First-principles data

Q: What does HSE06@PBE give for ZnTe (P63mc)?
A: The calculated minimum direct band gap is 2.232 eV.
In the lab, ZnTe (F-43m) shows a band gap of 2.2 eV (approximate).

Q: What does PBEsol give for Ga₅P₂As₂Sb (Imm2, orthorhombic)?
A: The ΔHf is -0.27 eV atom⁻¹.

Task: estimate the PBEsol result for Fe₇Co₄Ni₃ (P4mm, tetragonal) (+1.5% shear deformation between [110] and [001]).
Answer: net magnetization 1.98 Bohr magnetons per atom

Task: estimate the GFN1-xTB (tight binding) result for WMoS₃Se (P3m1, trigonal) (uniaxial [11̄00] strain of +1.5%).
Answer: volume 17.9 Å^3/atom

Q: What does PBEsol give for In₆N₅P (P3m1, trigonal) (-0.8% (0001) biaxial strain)?
A: The volume is 16.7 Å^3/atom.

Q: What does rSCAN give for Cd₃ZnHgSeTe₄ (C222, orthorhombic)?
A: The me* is 0.06 mₑ.

Q: What does LDA give for FeSi-type ruthenium monosilicide?
A: The calculated electronic band gap is 0.20 eV.
In experiments on it, the band gap is 0.31 eV (activated resistivity).

Q: What does HSEsol give for Bi₃SbTe₆ (Pm, monoclinic)?
A: The calculated minimum direct band gap is 0.421 eV.

Task: estimate the PBEsol result for Y₃TlP₄ (Pm3̄m, cubic).
Answer: lowest Γ-point phonon frequency excluding acoustic modes (imaginary reported as negative) 22.98 1/cm

Task: estimate the PBE result for Mn3FeP4 (Pm).
Answer: volume 11.8 Å^3/atom

Task: estimate the PBE result for HfTiO4 (I41md) (at 15 GPa).
Answer: calculated electronic band gap 2.43 eV
In experiments on HfTiO4 (orthorhombic, Pbcn), the optical gap is 3.42 eV (nanostructure, nanocrystalline sputtered film, allowed indirect transition, optical transmission).

Q: What does PBEsol give for Mn₃Si (trimanganese silicide) (Pm3̄m, cubic)?
A: The ρ is 7.230 g/cm3, the average distance from each atom to its closest neighbor is 2.502 angstrom, the cell parameter a is 3.538 angstrom and the mean bond length between the Mn site and its 12 nearest neighbours is 2.502 angstrom.
In experiments on Mn3Si (Fm-3m), the density is 6.72 g/cm³.

Q: What does PBE give for ZnCuRh₄O₈ (F4̄3m, cubic) (-2.4% (111) biaxial strain)?
A: The volume is 11.2 Å^3/atom.

Task: estimate the PBE+D3(BJ) result for W₃MoS₄Se₄ (P3m1, trigonal) (uniaxial [11̄00] strain of +1.2%).
Answer: volume 18.7 Å^3/atom

Q: What does PBEsol give for WTeO₆ (P4/mmm, tetragonal)?
A: The volume is 13.7 Å^3/atom.

Task: estimate the PBE result for PtCu₅Al₂ (R3̄m, rhombohedral).
Answer: volume 13.0 Å^3/atom